DFT results

Crystal; Symmetry; Case; Theory; Remark; Result; experiment
tetragonal ytterbium platinum silicide (YbPt₂Si₂); I4/mmm; -; r²SCAN; doubtful; enthalpy of formation -1.02 eV/atom; -
monoclinic PbNb₂O₆ (lead metaniobate); C2/m; -; HSE; -; lowest ω_opt(Γ) (< 0 if imaginary) 47.39 1/cm; -
Ir2Pt; Immm; -; r²SCAN; -; bulk resistivity at room temperature 9.0 uOhm cm; -
tetragonal ordered In₀.₂Al₀.₈P; I-4; -; GGA-PBEsol; -; enthalpy of formation -0.50 eV/atom; -
Ba3SrSn8; Pmn21; -; PET-OMAD-S (machine-learned potential); -; enthalpy of formation -0.58 eV/atom; -
rhombohedral La₂Si₂Te; R-3m; -; GGA-PBEsol; without LO-TO splitting; highest Γ-point phonon frequency 327 1/cm; -
trigonal intermetallic Ni₂Ga₂Sn; P-3m1; -; PET-OMat-S (machine-learned potential); without LO-TO splitting; highest Γ-point phonon frequency 259 1/cm; -
monoclinic strontium lutetium silver selenide (SrLuAgSe₃); C2/m; -; r²SCAN; -; me* 0.40 m_e; -
rhombohedral ordered Ge₀.₅Si₃.₅C; R3m; at 6 GPa; r2SCAN+SOC; -; atomic volume 15.6 Å³ per atom; -
cubic intermetallic MgPtCuSn; F-43m; -; PET-OMAD-S (machine-learned potential); -; bulk modulus 117 GPa; -
monoclinic Zr₂GeS₅Te; Cm; -; LDA; -; calculated VBM–CBM gap 0.31 eV; -
monoclinic MgCrO₄ (magnesium chromate); P2₁/c; -; r²SCAN; -; atomic volume 24.0 Å³ per atom; MgCrO4 (Cmcm): volume 11.78 Å³/atom (diffraction)
MnP-type tungsten phosphide; Pnma; -; LDA; -; atomic volume 14.1 Å³ per atom; volume 14.39 Å³/atom (diffraction)
orthorhombic W₂CSi; Pmn2₁; -; MACE-MPA-0 (machine-learned potential); -; "GH 75.92 GPa; E_VRH 205.7 GPa; isotropic Poisson ratio (VRH) 0.354; speed of sound (longitudinal, polycrystalline) 5.046 km/s; vt (polycrystal) 2.396 km/s; elastic Debye temperature θD 343.1 K"; -
orthorhombic ordered AlAs₀.₈Sb₀.₂; Imm2; on the lattice of Ga5As4Sb; MN15; -; calculated minimum direct band gap 2.818 eV; -
rhombohedral AlYCO; R-3m; -; r²SCAN; -; calculated VBM–CBM gap 0.83 eV; -
ZnAl2Te4; I-4; -; LAK; doubtful: it includes the strain energy of another functional's geometry; enthalpy of formation -0.54 eV/atom; -
hexagonal Ca₃SeC₃; P-6m2; -; rev-vdW-DF2; without LO-TO splitting; highest Γ-point phonon frequency 1685 1/cm; -
orthorhombic intermetallic Ti₆Cd₂Cu; Fmmm; -; r²SCAN; -; enthalpy of formation -0.06 eV/atom; -
rhombohedral BiSeBr (bismuth selenobromide); R3m; -; r2SCAN+D3(BJ); -; "lowest ω_opt(Γ) (< 0 if imaginary) 73.88 1/cm; average lattice thermal conductivity at 300 K 2.577 W m⁻¹ K⁻¹; κL (⊥ c, 300 K) 3.449 W m⁻¹ K⁻¹; c-axis κ_lat at 300 K 0.832 W m⁻¹ K⁻¹; mean κ_lat of the monoisotopic crystal at T = 300 K 2.588 W m⁻¹ K⁻¹"; -
tetragonal Mg₂SiO₄ (magnesium orthosilicate); I-42d; at 3 GPa; HSE; -; calculated minimum direct band gap 6.930 eV; Mg2SiO4 (forsterite, Pnma) at ambient pressure: band gap 8.4 eV (single crystal)
rhombohedral B₅As₂P₃; R3m; -; GGA-PBEsol; -; "C13 42.94 GPa; C33 386.6 GPa; C44 135.4 GPa; isotropic Poisson ratio (VRH) 0.142; hardness (Vickers, empirical estimate) 22.27 GPa; speed of sound (longitudinal, polycrystalline) 9.410 km/s"; -
cubic intermetallic Rh₇Ga; Fm-3m; -; r2SCAN+SOC; -; calculated VBM–CBM gap 0.00 eV; -
Fr2Ga2P2O; C2/m; -; GGA-PBEsol; doubtful; "direction-averaged optical dielectric constant 6.922; n∞ (orientational average) 2.631"; -